Computed values

compound  space group  theory  result  expt.
AgBa<sub>2</sub>Bi<sub>4</sub>Rh<sub>3</sub>  P-4m2, tetragonal  r2SCAN+rVV10  resistivity times mean free path along worst axis 31.5 ×10⁻¹⁶ Ω m²  -
MgSb<sub>2</sub>Sr  I4/mmm, tetragonal  r2SCAN+rVV10  states at the Fermi level per eV per atom of its element (Sr 4d) 0.26; states at the Fermi level per eV per atom of its element (Sb 5s) 0.008; states at the Fermi level per eV per atom of its element (Sb 5p) 0.23  -
Cu3Cr8GeS16  R3m  r²SCAN  log moment slope with log volume 0.50; hydrostatic bulk modulus 94.9 GPa  -
BaCl<sub>8</sub>CrSn<sub>2</sub>  P-1, triclinic  r2SCAN+U+rVV10  electron mass (along [1−10]) 1.3 m_e  -
CaMg6ZnO8  P4/mmm  r²SCAN  electrons per atom (filled shells, Zn 3d) 10; band centre from the valence band top (filled shells, Zn 3d) -5.05 eV; electrons per atom (filled shells, O 2p) 5.5; band centre from the valence band top (filled shells, O 2p) -2.49 eV  -
LaCu2SnSb  P4/nmm  r²SCAN  permittivity at 633 nm (ε1) 3.8; permittivity at 633 nm (ε2) 22  -
CdCl<sub>5</sub>CsRb<sub>2</sub>  I4/mcm, tetragonal  r2SCAN+rVV10  electrons per atom (filled shells, Cs 5p) 6.0; band centre from the valence band top (filled shells, Cs 5p) -6.38 eV; electrons per atom (filled shells, Rb 4p) 6.0; band centre from the valence band top (filled shells, Rb 4p) -8.95 eV; electrons per atom (filled shells, Cd 4d) 10; band centre from the valence band top (filled shells, Cd 4d) -7.21 eV  -
WS2  P-6m2  r2SCAN+rVV10  calculated least direct gap slope with log volume -0.76 eV; hydrostatic bulk modulus 30.1 GPa  WS2 (P63/mmc): bulk modulus 61 GPa
cubic AlF<sub>6</sub>K<sub>2</sub>Li  Fm-3m, cubic  r2SCAN shifted to the HSE06 gap  refractive index at long wavelengths 1.42; electronic permittivity 2.00; refractive index at 589 nm 1.42; Abbe number 140; onset of direct absorption at 1 per μm 10.62 eV; calculated onset above band gap 0.41 eV  AlF6K2Li (phase not stated): refractive index 1.391 (at 589 nm, middle principal value)
Na3Tl3MnCl8  R-3m  HSE  calculated band gap 3.80 eV  -
Ti4TaB6  Cmmm  r²SCAN  mean interband ε2 from 800 to 2500 nm 28  -
GdCI  C2/m  r2SCAN+rVV10  nearest neighbours (C–C) 1.32 Å; nearest neighbours (Gd–C) 2.37 Å; nearest neighbours (Gd–I) 3.12 Å  -
ClCs<sub>4</sub>O<sub>12</sub>  Im-3, cubic  HSE  calculated band gap 1.30 eV  -
NiIr2Zn4  I4/mmm  r²SCAN  states at the Fermi level per eV per atom of its element (Ni 3d) 0.16; states at the Fermi level per eV per atom of its element (Ir 5d) 0.23; states at the Fermi level per eV per atom of its element (Zn 3d) 0.010  -
GeNa<sub>2</sub>NpO<sub>6</sub>  P4<sub>2</sub>/m, tetragonal  r2SCAN shifted to the HSE06 gap  refractive index at long wavelengths 1.78; electronic permittivity 3.18; refractive index at 589 nm 1.81; birefringence at long wavelengths 0.067; birefringence at 589 nm 0.064; Abbe number 38  -
TiV3Fe4  P4/mmm  r²SCAN  net moment 0.36 μB per atom  -
Hf<sub>2</sub>Rh<sub>9</sub>Ti  P4/mmm, tetragonal  r²SCAN  wavelength (dip in reflectance) 460 nm; reflectance (dip in reflectance) 51 %  -
Na2Mn3PuS6  C2/m  r²SCAN  mean electron mass 8.40 electron masses  -
CrPd<sub>12</sub>Sb<sub>3</sub>  P4/mmm, tetragonal  r²SCAN  net moment 0.00 μB per atom  -
AuGeRbS<sub>3</sub>  C2/m, monoclinic  r2SCAN+rVV10  energy of formation -0.70 eV per atom  -
Al<sub>3</sub>Pd<sub>2</sub>Yb  P6/mmm, hexagonal  r²SCAN  electrons per atom (filled shells, Yb 5d) 1.8; band centre from the Fermi level (filled shells, Yb 5d) -3.51 eV; electrons per atom (filled shells, Yb 4f) 13.7; band centre from the Fermi level (filled shells, Yb 4f) -0.58 eV; electrons per atom (filled shells, Pd 4d) 9.3; band centre from the Fermi level (filled shells, Pd 4d) -3.99 eV  -
silver zinc pyrophosphate  P4<sub>2</sub>/mnm, tetragonal  r²SCAN  volume 13.1 Å³ per atom  volume 13.11 Å³/atom (diffraction)
BiGa<sub>2</sub>Mg  P4/mmm, tetragonal  r²SCAN  states at the Fermi level 0.32 per eV per atom  -
CrCu<sub>2</sub>O<sub>24</sub>P<sub>6</sub>Ti<sub>3</sub>  P1, triclinic  r2SCAN+U  mean Bader basin volume (Cu) 12.2 Å³; mean Bader basin volume (Cr) 7.5 Å³; mean Bader basin volume (Ti) 6.7 Å³; mean Bader basin volume (P) 2.8 Å³; mean Bader basin volume (O) 15.1 Å³  -